tetragonal CdNb2Ti [P4_2/mmc]; r²SCAN; density of states within about 0.4 eV of the Fermi level 1.182 states/eV per atom
hexagonal Al2AsP [P-6m2], superlattice with 1/1 periodicity; OFR2; formation energy -0.34 eV/atom
monoclinic C2Cu2N2SSe [Pm], superlattice with 3/3 periodicity; r²SCAN; formation energy 0.17 eV/atom
tetragonal GeTiY [P4/nmm]; SevenNet-0 (machine-learned potential); volume 21.2 Å³/atom [observed: volume 20.85 Å³/atom (diffraction)]